| formula | symmetry | experimental value | functional | remark | result |
|---|---|---|---|---|---|
| iridium diselenide (IrSe2) | Pnma | - | r2SCAN | - | binding energy per atom relative to free atoms 4.47 eV per atom |
| sodium triborate (NaB3O5) | P21/c | - | r2SCAN0 | - | lattice parameter a 8.895 Å; lattice parameter b 11.028 Å; c 11.998 Å; lattice angle β 90.43 ° |
| YAG (yttrium aluminum garnet) | Ia-3d | - | r2SCAN0 | the highest of several | ωLO(Γ) 882 cm-1 |
| tetraiodosilane (SiI4) | Pa-3 | a = 12.01 Å (cubic) | MS2 | - | lattice parameter a 12.511 Å |
| perovskite terbium scandate | - | a = 5.723 Å (Pbnm b, on the paper's own axes) | PBE+D3 | - | lattice parameter a 5.729 Å; lattice parameter b 7.915 Å; c 5.435 Å |
| cesium silver antimony chloride double perovskite | - | - | r2SCAN | - | calculated smallest direct gap 2.66 eV |
| LuPd3 | Pm-3m | volume = 16.35 Å³/atom (diffraction) | r2SCAN | - | average volume per atom 16.6 Å^3/atom |
| CdI2-type cobalt bromide | - | - | PBE+D3 | D3 may have made this false; in its own antiferromagnetic order | net magnetic moment μ 0.00 μB/atom |
| Pb4(BO3)2(SO4) | P21/c | - | r2SCAN | - | binding energy per atom relative to free atoms 5.01 eV per atom |
| antifluorite beryllium carbide | - | formation enthalpy = -116.9 kJ/mol (298 K) | PET-OMat (a learned potential that was trained on PBE), at its own relaxed structure and not DFT's | - | E_form -0.26 eV per atom |
| Cu3SbSe4 | I-42m | band gap = 0.31 eV (300 K, reported gaps scatter widely, probably defects, absorption) | vdW-DF3-opt2 | - | calculated energy band gap 0.00 eV |
| europium iron garnet (Eu3Fe5O12) | - | volume = 12.20 Å³/atom (diffraction) | r2SCAN+D4 | - | average volume per atom 12.1 Å^3/atom |
| mercuric potassium cyanide (K2Hg(CN)4) | Fd-3m | - | HSEsol | - | elastic stiffness coefficient c33 22.9 GPa; elastic stiffness coefficient c44 3.1 GPa; elastic stiffness coefficient c66 3.1 GPa |
| zinc germanate (Zn2GeO4) | R-3 | - | revTPSS | - | E_form -1.50 eV per atom |
| lanthanum oxytelluride (La2O2Te) | I4/mmm | a = 4.123, c = 13.096 Å (X-ray diffraction) | revPBE+D3 | - | lattice parameter a 4.096 Å; c 12.939 Å |
| body-centered orthorhombic beryllium hydride | - | - | PBE+D3 | - | incompressibility 29 GPa |
| Bi2Hg3S2Cl8 | C2/m | volume = 26.40 Å³/atom (293 K, diffraction) | AM05 | - | average volume per atom 27.4 Å^3/atom |
| strontianite (SrCO3) | Pnma | shear modulus = 32 GPa (strontianite (aragonite type), single crystal, 298 K, from single-crystal stiffnesses, Brillouin spectroscopy) | B3LYP | - | G_iso 30.1 GPa; Young's modulus (isotropic average) 77.2 GPa; effective isotropic Poisson ratio 0.281; elastic stiffness coefficient c11 75.3 GPa; elastic stiffness coefficient c12 30.0 GPa; elastic stiffness coefficient c13 37.9 GPa |
| tetragonal erbium orthophosphate | - | volume = 11.73 Å³/atom (diffraction) | AM05 | - | average volume per atom 11.7 Å^3/atom |
| (NH4)6Sb4(SO4)3F12 | P3 | a = 17.104, c = 7.543 Å (trigonal, single crystal, 298 K, X-ray diffraction) | r2SCAN | - | lattice parameter a 17.014 Å; c 7.508 Å |
| rock-salt ytterbium monotelluride | - | volume = 32.31 Å³/atom (diffraction) | LDA | - | average volume per atom 28.0 Å^3/atom |
| B1 magnesium sulphide | - | - | r2SCAN | - | elastic stiffness coefficient c33 153 GPa; elastic stiffness coefficient c44 60.9 GPa; elastic stiffness coefficient c66 60.9 GPa |
| nickel orthotellurate (Ni3TeO6) | R3 | - | BLYP | - | net magnetic moment μ 0.20 μB/atom |
| CeB6 | Pm-3m | volume = 10.14 Å³/atom (298 K, diffraction) | rVV10 | - | average volume per atom 10.0 Å^3/atom |
| LiGaO2 | Pna21 | - | optB86b-vdW | - | E_form -2.14 eV per atom |
| KBiSe2 | R-3m | KBiSe2 (alloy, Fm-3m): band gap = 0.84 eV (diffuse reflectance) | HSE06, corrected for spin-orbit coupling | - | calculated smallest direct gap 1.51 eV |
| Ba2YInTe5 | Cmc21 | volume = 35.49 Å³/atom (153 K, diffraction) | HSE06 | - | average volume per atom 36.9 Å^3/atom |
| strontium (Sr) | Fm-3m | C44 = 9.9 GPa (from measured phonon spectra) | optB88-vdW | - | elastic stiffness coefficient c33 15.8 GPa; elastic stiffness coefficient c44 15.6 GPa; elastic stiffness coefficient c66 15.6 GPa |
| Be3Al2Si6O18 beryl | - | shear modulus = 78.8 GPa (beryl, single crystal, 298 K), Poisson's ratio = 0.306 (beryl, single crystal, 298 K, sample of density 2.724 g/cm3, Hill average from single-crystal elastic constants, ultrasonic pulse), C11 = 297.1 GPa (beryl, single crystal, 298 K, sea-green natural crystal), C12 = 128.9 GPa (hexagonal, single crystal, 298 K), C13 = 114.5 GPa (beryl, single crystal, 298 K) | HSE06 | - | G_iso 78.8 GPa; Young's modulus (isotropic average) 207 GPa; effective isotropic Poisson ratio 0.315; elastic stiffness coefficient c11 313 GPa; elastic stiffness coefficient c12 133 GPa; elastic stiffness coefficient c13 124 GPa |
| tetragonal TlS | I4/mcm | TlS (TlS II, α-NaFeO2 type, R-3m): optical gap = 1.0 eV (298 K, metastable high-pressure phase, measured at ambient pressure; approximate, ±0.1 eV, optical absorption) | PBE0 | - | calculated smallest direct gap 2.25 eV |
| Mn2Mo3O8 | P63mc | a = 5.797 Å (Zn2Mo3O8 type, hexagonal) | LAK | - | lattice parameter a 5.845 Å; c 10.301 Å |
| B2 cobalt aluminide | - | - | r2SCAN+D3 | - | average volume per atom 11.2 Å^3/atom |